Calculated properties

rhombohedral FeNi (space group R-3m)
functional: LDA
cell volume per atom: 10.3 A^3/atom
observed: FeNi (P4/mmm): volume = 11.49 Å³/atom (diffraction)